[GGA-PBEsol] HfPt2NiGe2 (P-4m2): energy of formation = -0.5 eV per atom
[MACE-MPA-0 (machine-learned potential)] zirconium ruthenium carbide Zr₆RuC (P1̄): energy of formation = -0.3 eV per atom
[PET-OMat-S (machine-learned potential)] CdSnSTe (P1): bulk modulus = 19 GPa
[GGA-PBEsol] MoRh intermetallic (Pmma): energy of formation = -0.2 eV per atom
[PET-OMAD-S (machine-learned potential)] barium calcium nitride Ba₂CaN₂ (I4/mmm): energy of formation = -0.4 eV per atom
[HSE] NaCaLuH6 (P-6), +1.6% biaxial strain in the (11-20) plane (remark: doubtful): mean electron mass = 1.03 electron masses
[PET-MAD-S 1.6 (machine-learned potential)] CaSiBr₆ (R3̄): elastic constant C44 = 20.15 GPa, Poisson's ratio (Hill average) = 0.252, longitudinal speed of sound in a polycrystal = 3.354 km/s, transverse speed of sound in a polycrystal = 1.932 km/s, elastic Debye temperature = 208.6 K
[MACE-MPA-0 (machine-learned potential)] W₂Nb₂CN (P3m1): elastic constant C44 = 67.06 GPa, Poisson's ratio (Hill average) = 0.353, longitudinal speed of sound in a polycrystal = 5.773 km/s, transverse speed of sound in a polycrystal = 2.754 km/s, elastic Debye temperature = 390.6 K
[SCAN] barium bismuth oxide Ba₃Bi₂O₇ (I4/mmm), biaxial ε∥ = +3%, (001) plane: density of states within about 0.4 eV of the Fermi level = 0.148 states/eV per atom
[mBJ] ordered In₀.₄Ga₀.₂Al₀.₄N (I4̄m2): mean electron mass = 0.25 electron masses
[r²SCAN] Fe6Ga2N (P4/mmm), +1.6% biaxial strain in the (001) plane: net moment = 1.7 μB per atom
[r²SCAN] ordered AlZrSe₁.₅S₁.₅ (Pm), in the unit cell of Sc₂Zr₂Se₃S₃: bulk modulus = 34 GPa
[r²SCAN] strontium mercury arsenide Sr₂Hg₂As₃ (C2/m): density of states within about 0.4 eV of the Fermi level = 0.064 states/eV per atom
[DD-r2SCANH] C₁₀H₄F₃NO₂S (P2₁/c), external pressure of 2 GPa: computed smallest direct gap = 5.107 eV
[r²SCAN] barium ruthenium cobalt oxide BaRuCoO₆ (P3̄1m): density of states within about 0.4 eV of the Fermi level = 0.451 states/eV per atom, spin polarisation near the Fermi level = -48.44 %, largest spin moment on one atom = 1.135 μB
[r²SCAN] rubidium praseodymium telluride RbPrTe₂ (R3̄m): density of states within about 0.2 eV of the Fermi level = 1.061 states/eV per atom, mean Fermi velocity = 0.787 10⁵ m/s, spin polarisation near the Fermi level = 99.84 %, largest spin moment on one atom = 1.996 μB
[r²SCAN] magnesium yttrium nitride Mg₂Y₆N (Fm3̄m), biaxial ε∥ = -0.8%, (001) plane: density = 4.131 g/cm³, mean distance to the nearest neighbour = 2.633 Å, shortest distance from Y to its first shell of neighbours = 2.389 Å, longest distance from Y to its first shell of neighbours = 2.405 Å, strain normal to the (001) plane = 0.627 %
[OFR2] Ni₂AgSn₂ intermetallic (P3m1): volume = 17 Å³ per atom
[r²SCAN] SrCu4Sb4 (I4/m) (remark: doubtful: it includes the strain energy of another functional's geometry): energy of formation = -0.1 eV per atom
[mBJ] B₇NP₆ (I4̄m2), biaxial ε∥ = +3%, (001) plane: mean electron mass = 0.41 electron masses
[HSE06+D3] rhombohedral Bi₂Se₃ (R3̄m), uniaxial [11̄00] strain of +3%, laterally clamped: computed smallest direct gap = 0.907 eV, energy relative to the unstrained cell = 6.651 meV/atom, uniaxial stress, positive in tension = 2.331 GPa [expt.: unstrained Bi2Se3 (quintuple-layer structure, R-3m): band gap 0.3 eV (ARPES)]
[AM05] titanium telluride Ti₅Te₈ (C2/m): density of states within about 0.4 eV of the Fermi level = 0.749 states/eV per atom
[PET-OMat-S (machine-learned potential)] HgMnSeTe (P-4m2) (remark: not the ground state): bulk modulus = 40 GPa
[optB86b-vdW] CoNi₃Se₂S₂ (Cmm2): density of states within about 0.2 eV of the Fermi level = 0.765 states/eV per atom, spin polarisation near the Fermi level = 24.66 %, largest spin moment on one atom = 0.945 μB